B27 TiSi ((010) in-plane biaxial strain of +1.6%) was studied in PBEsol, where its lattice constant a equals 6.555 Å, its lattice parameter b equals 3.582 Å, its unit-cell parameter c equals 5.044 Å, its density equals 4.260 g/cm^3, its average nearest-neighbor distance ⟨d_NN⟩ equals 2.480 Å and its minimum first-shell distance around Si equals 2.394 Å. When TiSi (Pnma) is measured, a = 6.55, b = 3.64, c = 4.99 Å (published cell of synthetic TiSi, on the paper's own axes). When unstrained TiSi (Pnma) is measured, the density is 4.21 g/cm³ (X-ray).

Ti6AlSiC4 (P-6m2, hexagonal) ((0001) in-plane biaxial strain of -0.75%) was studied in PBEsol, where its lattice constant a equals 3.026 Å, its unit-cell parameter c equals 18.10 Å, its density equals 4.517 g/cm^3, its average nearest-neighbor distance ⟨d_NN⟩ equals 2.195 Å, its minimum first-shell distance around Al equals 2.866 Å and its distance from Al to its farthest first-shell neighbor equals 3.026 Å. As measured, unstrained Ti3Si0.5Al0.5C2 (alloy, P63/mmc) has a density of 4.35 g/cm³ (polycrystal, 298 K).

Within PBEsol, HfO2 (Pca21) (+1.6% uniaxial strain along [100]) is found to have a lattice constant a of 5.312 Å, a lattice parameter b of 4.993 Å, a unit-cell parameter c of 5.027 Å, a density of 10.49 g/cm^3, an average nearest-neighbor distance ⟨d_NN⟩ of 2.058 Å and a minimum first-shell distance around O of 2.029 Å. When unstrained HfO2 (phase not stated) is measured, the density is 10.2 g/cm³.

Within PBEsol, BiRuFe2O6 (R3, rhombohedral) is found to have a lattice constant a of 5.293 Å, a unit-cell parameter c of 14.02 Å, a density of 7.580 g/cm^3 and an average nearest-neighbor distance ⟨d_NN⟩ of 1.989 Å.